DFT results

orthorhombic niobium ruthenium germanide Nb3Ru4Ge4 (No. 71) by SevenNet-l3i5 (machine-learned potential) (remark: doubtful: it relaxed to a cell whose proportions differ from the given one's by over 8%) => volume 15.8 Å³/atom
orthorhombic hafnium silicate (No. 65) by TM => volume 10.2 Å³/atom; vs lab value: HfSiO4 (I41/amd): volume = 10.73 Å³/atom (diffraction)